Simulation summary

CaZrH6 (space group Fm-3m); DFT-PBEsol; elastic stiffness coefficient c44 2.92 GPa; Hill-averaged Poisson ratio 0.336
ScAuO2 (space group R-3m); MACE-MPA-0+D3(BJ) (machine-learned potential); elastic stiffness coefficient c44 13.66 GPa; Hill-averaged Poisson ratio 0.381; longitudinal wave velocity of the polycrystalline aggregate 4.560 km/s; transverse sound velocity v_t of the polycrystalline aggregate 2.002 km/s; Debye characteristic temperature from elastic data 280.1 K
α-cristobalite SiO2; PET-OMAD-S (machine-learned potential); elastic stiffness coefficient c44 67.70 GPa; Hill-averaged Poisson ratio -0.286; longitudinal wave velocity of the polycrystalline aggregate 5.233 km/s; transverse sound velocity v_t of the polycrystalline aggregate 4.091 km/s; Debye characteristic temperature from elastic data 528.2 K [observed: C44 67.2 GPa (single crystal, Brillouin scattering), Poisson's ratio -0.166 (α-cristobalite, 298 K, isotropic aggregate average from single-crystal elastic constants), Debye temperature 475 K (α-cristobalite, calorimetric, low-temperature limit, approximate); SiO2 (amorphous): longitudinal speed of sound 5968 m/s (293 K), transverse speed of sound 3765 m/s, or 3.765 km/s (293 K, fused quartz)]
MgIrAgIn (space group F-43m); hybrid DFT (HSE06); elastic stiffness coefficient c44 74.37 GPa; Hill-averaged Poisson ratio 0.375
VAlC2 (space group P3m1); PET-OMat-S (machine-learned potential); elastic stiffness coefficient c44 84.34 GPa; Hill-averaged Poisson ratio 0.303; longitudinal wave velocity of the polycrystalline aggregate 8.046 km/s; transverse sound velocity v_t of the polycrystalline aggregate 4.280 km/s; Debye characteristic temperature from elastic data 640.8 K
RbLiPtF6 (space group P312); SevenNet-0 (machine-learned potential); elastic stiffness coefficient c44 11.77 GPa; Hill-averaged Poisson ratio 0.317; longitudinal wave velocity of the polycrystalline aggregate 3.051 km/s; transverse sound velocity v_t of the polycrystalline aggregate 1.579 km/s; Debye characteristic temperature from elastic data 204.5 K
Rb2Zn2AsSb (space group P-6m2); PET-OMat-S (machine-learned potential); elastic stiffness coefficient c44 11.19 GPa; Hill-averaged Poisson ratio 0.207; longitudinal wave velocity of the polycrystalline aggregate 3.399 km/s; transverse sound velocity v_t of the polycrystalline aggregate 2.066 km/s; Debye characteristic temperature from elastic data 213.3 K
Zr4CoPd (space group P4/mmm); EAM (force field); elastic stiffness coefficient c44 66.86 GPa; Hill-averaged Poisson ratio 0.373; longitudinal wave velocity of the polycrystalline aggregate 4.747 km/s; transverse sound velocity v_t of the polycrystalline aggregate 2.134 km/s; Debye characteristic temperature from elastic data 265.7 K
Zr2VIn3 (space group R-3m); PET-OMat-S (machine-learned potential); elastic stiffness coefficient c44 63.65 GPa; Hill-averaged Poisson ratio 0.245; longitudinal wave velocity of the polycrystalline aggregate 4.497 km/s; transverse sound velocity v_t of the polycrystalline aggregate 2.614 km/s; Debye characteristic temperature from elastic data 311.7 K
Li2AlO2F (space group P-3m1); PET-OMAD-S (machine-learned potential); elastic stiffness coefficient c44 55.41 GPa; Hill-averaged Poisson ratio 0.202; longitudinal wave velocity of the polycrystalline aggregate 8.696 km/s; transverse sound velocity v_t of the polycrystalline aggregate 5.317 km/s; Debye characteristic temperature from elastic data 873.4 K
Zr3ON (space group R-3); SevenNet-l3i5 (machine-learned potential); elastic stiffness coefficient c44 75.22 GPa; Hill-averaged Poisson ratio 0.347; longitudinal wave velocity of the polycrystalline aggregate 6.673 km/s; transverse sound velocity v_t of the polycrystalline aggregate 3.226 km/s; Debye characteristic temperature from elastic data 444.3 K
Lu2Sc3AgSe8 (space group R3m); MACE-MPA-0 (machine-learned potential); elastic stiffness coefficient c44 11.83 GPa; Hill-averaged Poisson ratio 0.384; longitudinal wave velocity of the polycrystalline aggregate 3.622 km/s; transverse sound velocity v_t of the polycrystalline aggregate 1.573 km/s; Debye characteristic temperature from elastic data 176.6 K
ScRhAu2 (space group P4/mmm); PET-MAD-S 1.6 (machine-learned potential); elastic stiffness coefficient c44 78.56 GPa; Hill-averaged Poisson ratio 0.340; longitudinal wave velocity of the polycrystalline aggregate 3.884 km/s; transverse sound velocity v_t of the polycrystalline aggregate 1.912 km/s; Debye characteristic temperature from elastic data 250.3 K
VTaC2 (space group P4mm); PET-OMAD-S (machine-learned potential); elastic stiffness coefficient c44 128.5 GPa; Hill-averaged Poisson ratio 0.252; longitudinal wave velocity of the polycrystalline aggregate 7.026 km/s; transverse sound velocity v_t of the polycrystalline aggregate 4.044 km/s; Debye characteristic temperature from elastic data 620.5 K
Ti2N2O (space group I4/mmm); PET-MAD-S 1.6 (machine-learned potential); elastic stiffness coefficient c44 29.09 GPa; Hill-averaged Poisson ratio 0.371
CdHg3S3Te (space group R3m); DFT-PBEsol; elastic stiffness coefficient c44 12.53 GPa; maximum zone-centre phonon frequency ω_max of the modelled cell 256.2 cm-1; Hill-averaged Poisson ratio 0.377; longitudinal wave velocity of the polycrystalline aggregate 3.203 km/s; transverse sound velocity v_t of the polycrystalline aggregate 1.422 km/s; Debye characteristic temperature from elastic data 158.6 K
FeNi2Ge (space group Fm-3m); HSEsol; elastic stiffness coefficient c44 112.0 GPa; largest local magnetic moment (spin contribution) 3.341 μ_B; Hill-averaged Poisson ratio 0.388
SrAgPO4 (space group I-4); DFT-PBEsol; elastic stiffness coefficient c44 -0.76 GPa
Nb4CuSn (space group I422); SevenNet-0 (machine-learned potential); elastic stiffness coefficient c44 52.80 GPa; Hill-averaged Poisson ratio 0.399; longitudinal wave velocity of the polycrystalline aggregate 5.434 km/s; transverse sound velocity v_t of the polycrystalline aggregate 2.227 km/s; Debye characteristic temperature from elastic data 286.8 K
Cu2STe (space group R3m); PET-OMAD-S (machine-learned potential); elastic stiffness coefficient c44 8.51 GPa; Hill-averaged Poisson ratio 0.449; longitudinal wave velocity of the polycrystalline aggregate 3.816 km/s; transverse sound velocity v_t of the polycrystalline aggregate 1.165 km/s; Debye characteristic temperature from elastic data 145.2 K
Ba4Zn3AgGe4 (space group I-42m); PET-OMat-S (machine-learned potential); elastic stiffness coefficient c44 13.81 GPa; Hill-averaged Poisson ratio 0.267; longitudinal wave velocity of the polycrystalline aggregate 3.185 km/s; transverse sound velocity v_t of the polycrystalline aggregate 1.795 km/s; Debye characteristic temperature from elastic data 196.6 K
KLiTlSb (space group R3m); PET-OMat-S (machine-learned potential); elastic stiffness coefficient c44 5.50 GPa; Hill-averaged Poisson ratio 0.264; longitudinal wave velocity of the polycrystalline aggregate 2.314 km/s; transverse sound velocity v_t of the polycrystalline aggregate 1.311 km/s; Debye characteristic temperature from elastic data 134.5 K
Na2ScInBr6 (space group R3); PET-MAD-S 1.6 (machine-learned potential); elastic stiffness coefficient c44 8.83 GPa; Hill-averaged Poisson ratio 0.329; longitudinal wave velocity of the polycrystalline aggregate 2.711 km/s; transverse sound velocity v_t of the polycrystalline aggregate 1.370 km/s; Debye characteristic temperature from elastic data 144.5 K
Li3CuCl4 (space group I-42m); PET-OMat-S (machine-learned potential); elastic stiffness coefficient c44 13.79 GPa; Hill-averaged Poisson ratio 0.353; longitudinal wave velocity of the polycrystalline aggregate 4.266 km/s; transverse sound velocity v_t of the polycrystalline aggregate 2.031 km/s; Debye characteristic temperature from elastic data 248.7 K
AgCo2BO4 (space group I-42m); DFT-PBEsol (remark: not the ground state); elastic stiffness coefficient c44 50.10 GPa; largest local magnetic moment (spin contribution) 2.395 μ_B; Hill-averaged Poisson ratio 0.389; longitudinal wave velocity of the polycrystalline aggregate 6.098 km/s; transverse sound velocity v_t of the polycrystalline aggregate 2.598 km/s; Debye characteristic temperature from elastic data 404.4 K
Pd5In (space group P-6m2); PET-MAD-S 1.6 (machine-learned potential); elastic stiffness coefficient c44 50.28 GPa; Hill-averaged Poisson ratio 0.370; longitudinal wave velocity of the polycrystalline aggregate 4.186 km/s; transverse sound velocity v_t of the polycrystalline aggregate 1.901 km/s; Debye characteristic temperature from elastic data 253.6 K
MgPdO3 (space group P6322); SevenNet-l3i5 (machine-learned potential); elastic stiffness coefficient c44 30.03 GPa; Hill-averaged Poisson ratio 0.306; longitudinal wave velocity of the polycrystalline aggregate 5.604 km/s; transverse sound velocity v_t of the polycrystalline aggregate 2.961 km/s; Debye characteristic temperature from elastic data 435.8 K
Fr5HF4 (space group I4/m); PET-MAD-S 1.6 (machine-learned potential); elastic stiffness coefficient c44 8.27 GPa; Hill-averaged Poisson ratio 0.316; longitudinal wave velocity of the polycrystalline aggregate 2.322 km/s; transverse sound velocity v_t of the polycrystalline aggregate 1.204 km/s; Debye characteristic temperature from elastic data 128.8 K
V5Mo3 (space group P4/mmm); MACE-MPA-0 (machine-learned potential); elastic stiffness coefficient c44 29.71 GPa; Hill-averaged Poisson ratio 0.398; longitudinal wave velocity of the polycrystalline aggregate 6.254 km/s; transverse sound velocity v_t of the polycrystalline aggregate 2.579 km/s; Debye characteristic temperature from elastic data 357.8 K
Al2PAs (space group R3m); PET-OMat-S+D3(BJ) (machine-learned potential); elastic stiffness coefficient c44 37.54 GPa; Hill-averaged Poisson ratio 0.278; calculated Vickers hardness (empirical relation) 6.415 GPa; longitudinal wave velocity of the polycrystalline aggregate 6.680 km/s; transverse sound velocity v_t of the polycrystalline aggregate 3.707 km/s; Debye characteristic temperature from elastic data 442.3 K
W3Mo (space group P4/mmm); PET-OMAD-S (machine-learned potential); elastic stiffness coefficient c44 112.8 GPa; Hill-averaged Poisson ratio 0.326; longitudinal wave velocity of the polycrystalline aggregate 5.040 km/s; transverse sound velocity v_t of the polycrystalline aggregate 2.562 km/s; Debye characteristic temperature from elastic data 342.0 K
Zn3Mg2STe4 (space group R3m); SevenNet-l3i5 (machine-learned potential); elastic stiffness coefficient c44 15.43 GPa; Hill-averaged Poisson ratio 0.330; longitudinal wave velocity of the polycrystalline aggregate 3.747 km/s; transverse sound velocity v_t of the polycrystalline aggregate 1.888 km/s; Debye characteristic temperature from elastic data 203.9 K